Formula	Symmetry	Case	Method	Remark	V/N [Å³/atom]	experimental value
rock-salt SnSe	-	-2.4% (110) biaxial strain	PET-OMat-S (machine-learned potential)	-	27.0	unstrained SnSe (Fm-3m): volume 27.27 Å³/atom (diffraction)
double perovskite Ba2YRuO6	-	-	MACE-MPA-0 (machine-learned potential)	-	15.1	volume 14.50 Å³/atom (diffraction)
Ta4TiN5	P-6m2	-	DFT (r2SCAN)	-	10.6	-
strontium tin arsenide (SrSn2As2)	R-3m, No. 166	-1.6% (0001) biaxial strain	MACE-MPA-0 (machine-learned potential)	-	28.0	unstrained SrSn2As2 (R-3m): volume 27.27 Å³/atom (diffraction)
CsCl-type TiPd	-	-	PW91	-	16.0	volume 16.08 Å³/atom (diffraction)
B2 TiCu	Pm-3m	-	PET-OMat-S (machine-learned potential)	-	14.6	TiCu (P4/mmm): volume 14.08 Å³/atom (diffraction)
Ti-Co-Al compound TiCo2Al	P4/mmm, No. 123	-	EAM (force field)	doubtful: it relaxed to a cell whose proportions differ from the given one's by over 8%	13.9	-
barium copper titanium oxide (BaCuTiO4)	I4mm, No. 107	external pressure of 8 GPa	DFT (LDA)	-	11.5	-